Computed values

1. Ge3Si (P3m1), -1.5% biaxial strain in the (0001) plane: DFT-r2SCAN lattice strain Δd/d0 of the (0001) planes 0.441 %
2. Sr2Ti2As2OF2 (I4/mmm): SevenNet-0 (machine-learned potential) E_f -2.4 eV per atom
3. Mg4GeSiO8 (P3m1): HSE06@PBE calculated band-gap energy 5.8 eV
4. InGaS3 (R3c): HSE06@PBE (remark: doubtful: the step to a band edge, which was taken from another method's bands, may not hold here) calculated band-gap energy 0.9 eV; vs experiment: InGaS3 (P61): band gap 2.73 eV (imaging spectroscopic ellipsometry)
5. HfSnO4 (Cmmm): DFT-PBE calculated band-gap energy 2.0 eV
6. CoNiPI (P3m1): DFT-PBE mass per unit volume 5.448 g/cm3, mean nearest-neighbor separation 2.237 angstrom, cell parameter a 3.713 angstrom, c-axis length 7.035 angstrom, average distance from the I site to its 4 nearest neighbors 2.560 angstrom
7. La2Mn3AuSi4 (P-4m2): PET-OMat-S (machine-learned potential) elastic modulus C44 76.63 GPa
8. TaVMoO8 (Cm), -4.5% biaxial strain in the (100) plane: DFT-r2SCAN calculated Eg (direct) 2.090 eV
9. Ge2ZrNbO6 (P4/mmm): DFT (LDA) density of states within about 0.2 eV of the Fermi energy 0.372 states/eV per atom
10. Mn2NAs (P-6m2): SevenNet-l3i5 (machine-learned potential) volume per atom 11 Å3/atom
11. InAl2P3 (P3m1): PBE+D3(BJ) (remark: doubtful: it includes the strain energy of another functional's geometry) E_f -0.4 eV per atom
12. TiNbVN3 (Imm2): DFT (LDA) (remark: doubtful: it includes the strain energy of another functional's geometry) E_f -1.6 eV per atom
13. cubic perovskite potassium tin iodide, at 4 gigapascals: DFT-PBEsol (remark: doubtful: the k-mesh, or the interpolation on it, may be too coarse; without LO-TO splitting) highest optical phonon frequency at Γ 133 cm^-1
14. Ga5AlSb6 (P3m1), -1.5% equibiaxial strain in (11-20): DFT-r2SCAN cell parameter a 4.308 angstrom, c-axis length 20.90 angstrom, mass per unit volume 5.404 g/cm3, mean nearest-neighbor separation 2.627 angstrom, smallest first-neighbour distance of gallium 2.623 angstrom, largest Ga–ligand distance in the first coordination shell 2.652 angstrom
15. Zr2HfTiO8 (P1), +1% biaxial strain in the (100) plane: SevenNet-l3i5 (machine-learned potential) volume per atom 12 Å3/atom
16. 1T-HfS2 (P-3m1), +1.5% biaxial strain in the (0001) plane: DFT-r2SCAN calculated band-gap energy 1.2 eV; vs experiment: unstrained HfS2 (P-3m1): band gap 1.9 eV
17. La3ScBr3 (Pm-3m): DFT-PBEsol density of states within about 0.2 eV of the Fermi energy 1.093 states/eV per atom
18. FeCoPdCu (Pmmm): DFT-PBEsol density of states within about 0.2 eV of the Fermi energy 0.812 states/eV per atom, average electron speed at the Fermi level 3.013 10⁵ m/s, spin polarization P close to the Fermi level -65.68 %, largest local magnetic moment (spin contribution) 2.952 μ_B
19. PbY2ZrO6 (I-42m): DFT-PBE (remark: doubtful: it includes the strain energy of another functional's geometry) E_f -2.7 eV per atom
20. Y3Mn13B2 (C222): DFT-PBE magnetization M 0.2 μ_B/atom
21. PbHgSSe (Pmm2), at 1.5 gigapascals: DFT-PBEsol density of states within about 0.2 eV of the Fermi energy 0.225 states/eV per atom, average electron speed at the Fermi level 7.477 10⁵ m/s
22. InAl5N6 (Cm), +1.2% equibiaxial strain in (100): HSE06@PBE calculated Eg (direct) 3.880 eV
23. CaCO3 (calcium carbonate) (Pnma): DFT-PBEsol (remark: doubtful: the differences between the cells may be largely numerical noise or rounding) electron effective mass 1.35 m0
24. YIr2 (Fd-3m), cell parameters taken from YAl2: rSCAN density of states within about 0.2 eV of the Fermi energy 0.655 states/eV per atom